First-principles data

HSE06 hybrid DFT gives LuNbO4 in Cmmm a theoretical lowest direct band-gap energy E_dir of 3.770 eV.
PBE+U gives Cr2Mn5SbO12 in C2/m a mean atomic volume of 10.7 Å³ per atom.
DFT (PBEsol) predicts that Co4GeSi in Pmc21 (magnetic ordering: ferromagnetic) has a mean atomic volume of 10.8 Å³ per atom.
PBE+U predicts that EuHfCu7 in C2/m has a unit-cell parameter a of 4.997 angstrom, a cell parameter along the b axis of 8.623 angstrom, a c of 12.86 angstrom and a β (conventional cell) of 97.90 deg.
WC predicts that AgAu4Al in P-6m2 has a density of electronic states g(E) within roughly 0.2 eV on either side of the Fermi level of 0.285 states/eV per atom.
DFT (PBE) predicts that In3Ga5As8 in P3m1 has a ΔEf of -0.27 eV atom⁻¹.
DFT (PBE) gives Mg3ZnO4 in P4/mmm a unit-cell parameter a of 3.022 angstrom, a c of 8.538 angstrom, a ρ of 4.308 g/cc, an average nearest-neighbor distance of 2.124 angstrom, a minimum first-shell coordination distance d_min of O of 2.107 angstrom and a largest O–ligand distance in the first coordination shell of 2.162 angstrom.
PET-MAD-S 1.6 (machine-learned potential) gives ZnAl2P2I2 in P1 a vt (polycrystal) of 2.136 km/s and a ΘD (elastic) of 233.1 K.
DFT (PBE) gives CuSbF4 in R-3m a mean atomic volume of 14.2 Å³ per atom.
DFT (PBEsol) predicts that HfZr2GeO8 in R-3m has a ρ of 7.505 g/cc, an average nearest-neighbor distance of 2.120 angstrom, a unit-cell parameter a of 3.536 angstrom, a c of 34.42 angstrom and a mean distance between the germanium site and the 8 closest atoms of 2.096 angstrom.
MACE-MPA-0 (machine-learned potential) predicts that Fe5Co4Mn in P4/mmm has a Hill shear modulus of 96.70 GPa, a Young's modulus (Voigt–Reuss–Hill average) of 245.9 GPa, a second-order elastic constant C11 of 256.3 GPa, a second-order elastic constant C12 of 142.7 GPa, a second-order elastic constant C13 of 142.0 GPa and a second-order elastic constant C33 of 247.8 GPa.
DFT (PBE) predicts that Pt2S2SeTe in Cm has a density of electronic states g(E) within roughly 0.4 eV on either side of the Fermi level of 0.250 states/eV per atom.
HSEsol gives rutile TiO2 in P42/mnm a theoretical band-gap energy of 3.28 eV. As measured, it has a band gap of 3.05 eV (rutile, approximate).
MACE-MPA-0 (machine-learned potential) gives Mg2ZnO3 in Pmmm (P = 4.5 GPa) a mean atomic volume of 9.6 Å³ per atom.
DFT (PBEsol) predicts that TaNb2N3 in Amm2 (under uniaxial strain of +1% in the [100] direction) has a density of electronic states g(E) within roughly 0.4 eV on either side of the Fermi level of 0.196 states/eV per atom.
SevenNet-0 (machine-learned potential) predicts that ReMo3S8 in Imm2 (remark: doubtful: it includes the strain energy of another functional's geometry) has a ΔEf of -0.75 eV atom⁻¹.
r2SCAN meta-GGA gives HfZr2GeSe8 in Pmm2 a density of electronic states g(E) within roughly 0.4 eV on either side of the Fermi level of 0.158 states/eV per atom.
DFT (PBEsol) predicts that cubic perovskite GeTiO3 (remark: doubtful) has a hole conductivity effective mass (directional harmonic mean) of 1.443 m0.
DFT (PBEsol) predicts that Hg2CuSn in Fm-3m has a theoretical band-gap energy of 0.00 eV.
SevenNet-l3i5 (machine-learned potential) gives a sheet of MoS2 a lowest optical phonon frequency at Γ (imaginary shown as negative) of 245.2 cm⁻¹.
PET-MAD-S 1.6 (machine-learned potential) gives 51R-SiC a ΔEf of -0.34 eV atom⁻¹. In the lab, SiC (cubic, beta, F-43m) shows a formation enthalpy of -65.3 kJ/mol (298.15 K).
HSE06 hybrid DFT predicts that 2H delafossite AgAlO2 has a theoretical band-gap energy of 2.77 eV. When AgAlO2 (β, cristobalite type) is measured, the band gap is 2.95 eV.
DFT (PBEsol) predicts that CeTi2Sn2Sb in P4mm has a magnetic moment per atom of 0.16 Bohr magnetons per atom.
PET-OMat-S (machine-learned potential) predicts that Y2GaN3 in I4/mmm has a Hill shear modulus of 97.47 GPa, a Young's modulus (Voigt–Reuss–Hill average) of 238.4 GPa, a second-order elastic constant C11 of 274.6 GPa, a second-order elastic constant C12 of 43.88 GPa, a second-order elastic constant C13 of 98.05 GPa and a second-order elastic constant C33 of 265.4 GPa.
DFT (PBEsol) predicts that wurtzite AlN in P63mc (at 5 GPa) has an εs of 8.4. In experiments on AlN (wurtzite, P63mc) at ambient pressure, the static permittivity is 9.14 (quoted from earlier experiment).
DFT (PBE) gives ZrPt2NiSi4 in Pm a theoretical band-gap energy of 0.00 eV.
WC gives a two-dimensional crystal of ZrSnS2Se2 (biaxially strained in plane by +2.4%) a WF of 6.18 eV.
r2SCAN+D4 predicts that AcCl3 in P63/m (on the lattice of AcBr3) has a theoretical lowest direct band-gap energy E_dir of 5.782 eV.
MACE-MPA-0+D3(BJ) (machine-learned potential) predicts that AgGaCl4 in C2/m has a lowest optical phonon frequency at Γ (imaginary shown as negative) of 27.57 cm⁻¹.
r2SCAN0 predicts that Sc3GaN4 in Cmmm has a theoretical lowest direct band-gap energy E_dir of 2.586 eV.
DFT (PBEsol) predicts that Ti3VSi3Ge in Pm (-1% biaxial strain parallel to (010)) has a unit-cell parameter a of 4.246 angstrom, a cell parameter along the b axis of 3.568 angstrom, a c of 7.407 angstrom, a ρ of 5.207 g/cc, an average nearest-neighbor distance of 2.547 angstrom and a minimum first-shell coordination distance d_min of V of 2.485 angstrom.
MACE-MPA-0 (machine-learned potential) predicts that ScPb2TaO6 in Pmm2 (-0.5% biaxial strain parallel to (001)) has a mean atomic volume of 14.2 Å³ per atom.